crystal & case & theory & remark & result & measured \\
\hline
rock-salt potassium iodide & - & PBE & - & speed of sound (longitudinal, polycrystalline) 2.475 km/s; polycrystalline shear wave velocity 1.381 km/s; elastic Debye temperature θ_D 127.5 K & longitudinal speed of sound 2.623 km/s, transverse speed of sound 1.371 km/s (NaCl structure, polycrystal, derived from elastic constants and density, VRH average), Debye temperature 132 K (limit as T approaches 0 K) \\
GaAs (gallium arsenide) & under +0.75% shear between [110] and [001] & PBEsol & without LO-TO splitting & highest phonon wavenumber at q = 0 (without LO–TO splitting) 269 cm⁻¹ & unstrained GaAs (F-43m): highest zone-centre phonon 268.2 cm⁻¹ (far-infrared ellipsometry) \\